r2SCAN predicts that the (0001) surface of TlTaTeO6 (P312) (remark: may be polar) has a specific surface energy of 0.6 J/m2.
r2SCAN gives orthorhombic Ga3ZnZr4 (Imm2) a bulk modulus B0 of 120 GPa.
HSE06 gives tetragonal SnZnTl2Te4 (I-42m) a calculated band gap Eg of 1.0 eV.
rev-vdW-DF2 gives rhombohedral TlSbO3 (R-3) a ΔHf of -1.3 eV atom⁻¹.
r2SCAN+D4 gives ferroelectric TaLiO3 (R3c) a crystal density of 7.50 g/cc and an energy relative to competing phases of -39 meV per atom. Measurements on it find a density of 7.3 g/cm³.
r2SCAN predicts that the (0001) surface of BaZnO2 (P3121) has a specific surface energy of 0.9 J/m2.
r2SCAN+rVV10 gives monoclinic ZnCu2GeTe2S2 (C2) a crystal density of 5.46 g/cc, an energy relative to competing phases of 56 meV per atom and a cohesive energy of 3.50 eV atom⁻¹.
r2SCAN+rVV10 gives the trigonal In2Sb4Se9(0001) surface (P-3c1) a specific surface energy of 0.2 J/m2.
r2SCAN+rVV10 gives the rhombohedral ScBi3Se6(12-32) surface (R-3) a specific surface energy of 0.5 J/m2.
r2SCAN predicts that A15 AuTa3 (Pm-3n) has a cell volume per atom of 18 A^3/atom. In the lab, AuTa3 (Pm-3n) shows a volume of 17.78 Å³/atom (diffraction).
r2SCAN+rVV10 predicts that La5Bi4Te (Immm) has a shear modulus G of 31 GPa and an E of 78 GPa.
HSE06 gives Sr6HfO8 (Fm-3m) a total magnetic moment per atom of 0.0 Bohr magnetons per atom.
HSE06 gives monoclinic GaCdCuS3 (Cm) a total magnetic moment per atom of 0.0 Bohr magnetons per atom.
r2SCAN+rVV10 gives the rhombohedral Au4Ca3(10-10) surface (R-3) a specific surface energy of 1.0 J/m2.
a model fitted to full electron-phonon transport (PBEsol, on bands fitted to HSE06's) predicts that trigonal Bi2CaO6 (P-31m) has an optimized power factor S²σ for electron doping (directional mean, model calibrated on full matrix elements) of 3.1 μW/(cm K²).
r2SCAN gives the rhombohedral Mo6Nb(01-18) surface (R-3m) a workfunction of 3.8 eV.